Computed values

MACE-MPA-0 (machine-learned potential) run on Sr2Pd2Ag [Immm], +2.25% shear strain between [010] and [100] (remark: without LO-TO splitting) finished: highest-frequency Γ mode without LO–TO splitting = 146 cm⁻¹
DFT-r2SCAN run on BaSr3Si8 [R32] finished: volume per atom = 24 Å3/atom
BEEF-vdW run on BiSbSe2Te [P2_1/m] finished: softest optical mode frequency at q = 0 (negative if unstable) = 35.00 cm⁻¹
N12 run on NbO [Pm-3m], -0.5% uniaxial strain along [111] finished: density of states N(E) averaged over approximately EF ± 0.2 eV = 0.376 states/eV per atom, strain-induced change in total energy = 0.363 meV/atom, uniaxial stress (+ tensile, − compressive) = -1.585 GPa
DFT-PBEsol run on RuIn3 [P42/mnm], +3.6% shear strain between [001] and [110] (remark: without LO-TO splitting) finished: highest-frequency Γ mode without LO–TO splitting = 250 cm⁻¹
DFT-HSE06 run on TiCr2CN2 [P3m1] (remark: doubtful) finished: Hill-averaged shear modulus GH = 202.7 GPa, isotropic Young's modulus in the Voigt–Reuss–Hill (VRH) scheme = 497.3 GPa, elastic constant C11 = 545.2 GPa, elastic constant C12 = 194.0 GPa, elastic constant C13 = 97.68 GPa, elastic constant C33 = 892.1 GPa
DFT (LDA) run on Y3Au2CuAl3 [P-62m] (remark: doubtful: it includes the strain energy of another functional's geometry) finished: E_f = -0.7 eV atom⁻¹
DFT-PBEsol run on Hf3TiC2N2 [Cmmm] finished: bulk modulus B0 = 263 GPa
DFT (LDA) run on CoSnSi [F-43m] finished: bulk modulus B0 = 136 GPa
MS-PBEl run on Sr2ZnO3 [Immm] finished: volume per atom = 15 Å3/atom
BLYP+D3(BJ) run on In3PAs2 [Imm2] finished: volume per atom = 28 Å3/atom
DFT-PBEsol run on Ti2Rh3Au [P2/m] finished: density of states N(E) averaged over approximately EF ± 0.4 eV = 0.662 states/eV per atom, largest normal-mode wavenumber at the simulation cell's Brillouin-zone center = 290.9 cm⁻¹
DFT-PBEsol run on MgTa2O6 [C2/m] (remark: doubtful) finished: electron effective mass = 1.49 m_0
DFT-HSE06 run on NaInSnF6 [P312], +1% biaxial strain in the (0001) plane finished: volume per atom = 19 Å3/atom
GFN1-xTB (tight binding) run on B2NAs [P-4m2], +1.6% uniaxial strain along [001] finished: strain-induced change in total energy = 2.611 meV/atom, uniaxial stress (+ tensile, − compressive) = 5.506 GPa
DFT-r2SCAN run on MgZn5S2Se4 [Cm], -0.5% uniaxial strain along [001] finished: a-axis lattice constant = 20.63 Å, b = 3.977 Å, unit-cell edge length c = 6.483 Å, density ρ = 4.566 g/cm3, mean nearest-neighbor separation = 2.399 Å, smallest first-neighbour distance of selenium = 2.437 Å
DFT-PBEsol run on K2Na2SSe [P4mm] finished: electron effective mass = 0.26 m_0
DFT-r2SCAN run on β-Y2Si2O7 [C2/m], -1% biaxial strain in the (001) plane finished: a-axis lattice constant = 6.815 Å, b = 8.901 Å, unit-cell edge length c = 4.782 Å, density ρ = 4.042 g/cm3, mean nearest-neighbor separation = 1.737 Å, smallest first-neighbour distance of yttrium = 2.236 Å [experimental value: Y2Si2O7 (C2/m): a = 6.9, b = 8.98, c = 4.72 Å (on the paper's own axes); unstrained Y2Si2O7 (keiviite, monoclinic, thortveitite group, C2/m): density = 4.05 g/cm³]
rev-vdW-DF2 run on ScKF4 [P4/mmm], on the lattice of ScAgF4 finished: calculated direct band gap = 5.187 eV
DFT-r2SCAN run on Lu4Te5S [Pm] finished: volume per atom = 32 Å3/atom
DFT-PBEsol run on In4GaP5 [R3m] finished: calculated bandgap = 0.5 eV [experimental value: Ga0.2In0.8P (alloy, F-43m): band gap = 1.54 eV (single crystal, 300 K, direct, absorption)]
HSE06+D3(BJ) run on Al4Te4BrClI2 [P1] (remark: without LO-TO splitting) finished: highest-frequency Γ mode without LO–TO splitting = 522 cm⁻¹
DFT-r2SCAN run on MnIn [P6/mmm], -1% uniaxial strain along [11-20] finished: a-axis lattice constant = 5.604 Å, unit-cell edge length c = 4.704 Å, density ρ = 6.652 g/cm3, mean nearest-neighbor separation = 2.801 Å, smallest first-neighbour distance of indium = 2.775 Å, d_max from In to its first coordination shell = 3.227 Å
MS1 run on Pb2Sn2SeTe3 [R-3m] (remark: doubtful: it includes the strain energy of another functional's geometry) finished: E_f = -0.3 eV atom⁻¹